Crystal & Symmetry & System & Theory & Remark & Result & expt. \\
\hline
indium aluminum antimonide In$_{2}$AlSb$_{3}$ & P3m1, No. 156 & V$_{\mathrm{Al}}^{0}$ defect, 24-atom simulation cell & PBEsol & - & avg. 1NN radial relaxation around the defect (+ outward, − inward) -0.387 Å; maximum host-atom displacement Δr$_{max}$ 1.085 Å & - \\
4H-ZnS & P6$_{3}$mc, No. 186 & - & PET-OMAD-S (machine-learned potential) & - & mean atomic volume 19.2 Å^3/atom & volume = 19.81 Å³/atom (4-layer polytype, diffraction) \\
Mg$_{2}$SiO$_{4}$ & P$\bar{3}$m1, No. 164 & - & PBE0@PBE & - & computed widest DOS gap near the Fermi level E$_{F}$ 7.426 eV; computed gap between the highest occupied and lowest unoccupied levels 7.426 eV & Mg2SiO4 (forsterite, Pnma): band gap = 7.8 eV \\
scandium silver sulfide ScAgS$_{2}$ & R3m, No. 160 & (11$\bar{2}$0) surface plane, 7.4 Å slab & HSE06 & - & computed minimum direct band gap 2.777 eV & - \\
CdZn$_{5}$TeS$_{2}$Se$_{3}$ & Cm, No. 8 & - & PET-OMAD-S (machine-learned potential) & - & mean atomic volume 23.0 Å^3/atom & - \\
ordered InSe$_{0.5}$S$_{0.5}$ & P3m1, No. 156 & nanosheet, 2 layers thick & revPBE+D3(BJ) & - & electron affinity 4.37 eV & - \\
Nb$_{4}$PBr & P4mm, No. 99 & - & PBE & - & heat of formation -0.35 eV/atom & - \\
lead tin sulfide PbSnS$_{2}$ & Amm2, No. 38 & nanosheet, 1 ML & r2SCAN+rVV10 & - & average nearest-neighbour interatomic distance 2.598 Å; thickness between the outermost atoms 2.906 Å; lattice parameter a 4.132 Å & - \\
ε-Ag3Sn & Pmmn & (100) surface, 9.8 Å film & RPBE & - & work function Φ 4.26 eV & - \\
zincblende GaAs(110) slab & F$\bar{4}$3m, No. 216 & 10.2 Å slab & optB88-vdW & - & ionization potential 5.05 eV & ionisation energy = 5.5 eV (zinc blende, single crystal, (110) face, cleaved in UHV) \\
ruthenium nickel silicide RuNiSi$_{2}$ & P2$_{1}$, No. 4 & (001) surface plane, 9.1 Å slab & LDA & doubtful: it includes the strain energy of another functional's geometry & surface formation energy 2.23 J m⁻² & - \\
iron cobalt boride FeCoB$_{2}$ & I$\bar{4}$m2, No. 119 & - & r2SCAN & - & mean density of states in a window of roughly ±0.2 eV centred on E$_{F}$ 0.313 states/eV per atom; spin polarisation of the electronic states near the Fermi level -42.56 %; largest local spin magnetic moment μ$_{spin}$ 1.852 Bohr magnetons & - \\
Pd$_{3}$BiSbSe$_{2}$ & C2/m, No. 12 & - & PET-OMAD-S (machine-learned potential) & - & mean atomic volume 20.7 Å^3/atom & - \\
magnesium chloride MgCl$_{2}$ & P4$_{2}$/mnm, No. 136 & Te$_{\mathrm{Cl}}$ defect, (001)-oriented, in-plane biaxial strain of -1%, 1 of 16 sites doped & PBE & - & lattice parameter a 5.954 Å; lattice parameter c 3.852 Å; average distance from the dopant site to its 3 nearest neighbors 2.752 Å; volume change per atom 2.433 % & - \\
LaBC & I4mm, No. 107 & - & r2SCAN & - & mean density of states in a window of roughly ±0.2 eV centred on E$_{F}$ 0.414 states/eV per atom; Fermi velocity averaged over the Fermi surface 2.339 10⁵ m/s & - \\
titanium molybdenum nickel silicide Ti$_{2}$MoNiSi$_{4}$ & Pm, No. 6 & - & PET-OMat-S (machine-learned potential) & - & mean atomic volume 14.3 Å^3/atom & - \\
Bi2Te3-type In$_{2}$Te$_{3}$ & - & nanosheet, 2 layers thick & PBE+D3(BJ) & - & average nearest-neighbour interatomic distance 2.937 Å; thickness between the outermost atoms 16.32 Å; average layer spacing d$_{avg}$ 9.397 Å & - \\
GaVC2 & P63mc & - & MACE-MPA-0 (machine-learned potential) & - & lowest ω$_{opt}$(Γ) (< 0 if imaginary) 77.79 cm^-1 & - \\
KCaCO$_{3}$F & P$\bar{6}$m2, No. 187 & Ba$_{\mathrm{K}}$ defect, 1/4 substitution & MACE-MPA-0 (machine-learned potential) & - & substitution energy E$_{sub}$ -2.05 eV & - \\
cubic TiC & - & - & r2SCAN & - & mean density of states in a window of roughly ±0.4 eV centred on E$_{F}$ 0.136 states/eV per atom; G$_{VRH}$ 193.5 GPa; Hill-averaged Young's modulus 466.3 GPa; elastic modulus C$_{11}$ 526.9 GPa; elastic modulus C$_{12}$ 131.7 GPa; elastic modulus C$_{44}$ 190.8 GPa & shear modulus = 178 GPa (ceramic, 96% dense, pulse-echo ultrasonic), Young's modulus = 430 GPa (whisker), C11 = 513 GPa (halite, single crystal), C12 = 113 GPa (NaCl structure), C44 = 175 GPa (NaCl structure) \\
Hg2MgSeTe2 & I-4m2 & (100) surface, 9.2 Å film & PBEsol+D3(BJ) & doubtful: it includes the strain energy of another functional's geometry & surface formation energy 0.41 J m⁻² & - \\
YNi2B2C & I4/mmm & (100) surface, 7.0 Å film & PBE & - & mean density of states in a window of roughly ±0.2 eV centred on E$_{F}$ 0.473 states/eV per atom & - \\
zinc oxide ZnO & - & thin film exposing the (10$\bar{1}$0) face, thickness ~11 Å, Mg replacing the outermost Zn atoms & PBE & - & electron affinity 3.91 eV & - \\
hafnium tungsten nitride HfWN$_{2}$ & P$\bar{6}$m2, No. 187 & - & PBE & - & heat of formation -0.89 eV/atom & - \\
lanthanum ruthenium phosphide LaRu$_{2}$P$_{2}$ & I4/mmm, No. 139 & (101) surface plane, 7.6 Å slab & PW91 & - & mean density of states in a window of roughly ±0.2 eV centred on E$_{F}$ 0.782 states/eV per atom & - \\
Zn$_{6}$S$_{4}$SeTe & P3m1, No. 156 & Sb$_{\mathrm{Te}}$ defect, 1/4 substitution & PBEsol & - & substitution energy E$_{sub}$ 0.96 eV & - \\
PdNiGe2 & Pmc21 & (010) surface, 6.0 Å film & BLYP & - & computed electronic band gap 0.00 eV & - \\
Janus PtSSe & - & nanosheet, 1 ML & optB88-vdW & - & heat of formation -0.33 eV/atom & - \\
CdZnS2 & P3m1 & (11-20) surface, 3.9 Å film & PBEsol & - & electron affinity 3.61 eV & - \\
HfSiO$_{4}$ & Pmma, No. 51 & - & PBE & - & mean atomic volume 23.0 Å^3/atom & HfSiO4 (I41/amd): volume = 10.73 Å³/atom (diffraction) \\
ordered In$_{0.8}$Ga$_{0.2}$P & Cm, No. 8 & Pb$_{\mathrm{In}}$ defect (site 4 of 4), 1/12 substitution & optB88-vdW & doubtful & total spin magnetic moment of the cell 0.284 Bohr magnetons; largest local spin magnetic moment μ$_{spin}$ 0.055 Bohr magnetons & - \\
InAlPSb(11$\bar{2}$0) slab & R3m, No. 160 & 10.7 Å slab & HSE06@PBE & - & computed minimum direct band gap 1.417 eV & - \\